Simulation summary

formula  symmetry  system  theory  remark  result  measured
Ag1 S2  Pa-3  -  r2SCAN+rVV10  -  shear modulus 23 GPa; Young's modulus 62 GPa  -
RhHf7Ti16O48  P1  -  r2SCAN meta-GGA  the magnetic order is undecided  largest atomic moment 0.53 μB; magnetisation 0.01 T; lead of parallel spins over the best other order 0.0 meV per magnetic atom  -
Dy3 Sc2 Se7  C2/m  -  r2SCAN meta-GGA  -  volume 24.1 Å³/atom  -
Nb2 O4 Sr1  Pmmn  nonmagnetic calculation  r2SCAN meta-GGA  -  density 5.97 g/cm³; cohesive energy 6.61 eV/atom  -
B6 Ni12 Sc1  Cmc21  -  DFT (PBEsol)  -  formation energy -0.40 eV/atom  -
O8 Ta2 Zn3  C2/c  -  r2SCAN meta-GGA  -  shear modulus 46 GPa; Young's modulus 124 GPa  -
Ba3 O9 Yb4  R3  -  r2SCAN meta-GGA  -  volume 16.3 Å³/atom  volume 16.37 Å³/atom (diffraction)
Ca3 Cu1 Sr1  P21/m  -  r2SCAN meta-GGA  -  magnetic moment 0.00 μB/atom  -
Ag24 P7 Rh1 Te32  P1  -  r2SCAN+rVV10  -  volume 28.8 Å³/atom  -
Bi2 La4 O9  P1  selenium interstitial (Se(i))  the study of a defect (r2SCAN, against HSE06's band edges)  -  defect's formation energy in mid-gap, under the growth that favours it -0.04 eV; interstitial's formation energy in mid-gap, from its element -0.34 eV  -
Ba17 Cd1 Cr12 S36  P1  -  HSE06 hybrid DFT  -  density 4.48 g/cm³; energy above competing phases 57 meV/atom  -
Li1 Mg1 N4 Ta2  I-4m2  -  r2SCAN meta-GGA  -  shear modulus 155 GPa; Young's modulus 381 GPa  -
Hf1 Mo1 N2  Pnma  (111) facet  r2SCAN meta-GGA  -  surface energy 2.08 J/m2  -
YNiBiO  P4/nmm  -  r2SCAN meta-GGA  -  volume 18.9 Å³/atom  -
Ba3 Pd2 Zn3  Cmcm  -  DFT (PBEsol)  -  density 6.50 g/cm³; energy above competing phases 18 meV/atom; states at Fermi level 0.55 per eV per atom  -
Cu3 Li4 Ni3 O16 Te2  R32  neutral oxygen vacancy (V(O)), O-rich limit  r2SCAN meta-GGA  -  formation energy 0.62 eV  -
Mg1 Nb2 O6  P-421m  -  HSE06 hybrid DFT  -  volume 11.5 Å³/atom  Mg1 Nb2 O6 (Pbcn): volume 11.31 Å³/atom (diffraction)
Al7 B1 N8  Cm  (010) facet  r2SCAN meta-GGA  -  surface energy 2.74 J/m2  -
Pd2 Sr1 Y1  P4/mmm  -  r2SCAN+rVV10  -  magnetic moment 0.00 μB/atom  -
In2 Te8 Zn5  I-4m2  -  r2SCAN meta-GGA  -  density 5.59 g/cm³; energy above competing phases 11 meV/atom; cohesive energy 2.55 eV/atom  -
Br1 Cd1 H1 Se1  P63mc  -  r2SCAN+rVV10  -  formation energy -0.54 eV/atom  -
defect chalcopyrite ZnGa2Te4  -  -  an optimally tuned hybrid (PBE-based, with a spin-orbit correction)  -  calculated excess of the least direct gap over the band gap, by the optimally tuned hybrid 0.19 eV  -
Ni1 S4 Y5  C2/m  -  r2SCAN meta-GGA  -  density 4.88 g/cm³; energy above competing phases 22 meV/atom; cohesive energy 5.60 eV/atom; states at Fermi level 0.50 per eV per atom  -
Cl1 K3 O1  Pnma  -  r2SCAN+rVV10  -  formation energy -1.62 eV/atom  -
Ag4Hg3Sn2Se9  P1  -  HSE06 with spin-orbit coupling where it matters, at 300 K  -  density-of-states mass of the holes in HSE06 0.87 mₑ  -
SmZn  Pm-3m  (110) surface  r2SCAN meta-GGA  -  work function 3.32 eV  -
In8SnSi7O28  Cm  -  B3LYP  -  volume 12.6 Å³/atom  -
Cu17Ag23  P1  (010) surface  RPBE  -  surface energy 0.73 J/m2  -
GaAl7N8  Cm  -  HSE06 hybrid DFT  -  formation energy -1.39 eV/atom  -
Gd1 O4 V2  Fddd  (021) facet  r2SCAN+U+rVV10  may be polar  surface energy 1.86 J/m2  -
Ag1 Cu1 Hg1 Sn1 Te4  I-4  (001) facet  the study of adsorption in HSE06+D4 (starting from r2SCAN+rVV10's structures)  on one of two sides that nearly tie  adsorption energy of O by HSE06+D4 1.71 eV; adsorption energy of O less that of S by HSE06+D4 1.349 eV  -
BeCdGe2P4  I-4  (100) surface  the study of adsorption in HSE06 (starting from r2SCAN's structures)  -  adsorption energy of O by HSE06 -0.51 eV; adsorption energy of S by HSE06 -1.07 eV; adsorption energy of O less that of S by HSE06 0.56 eV  -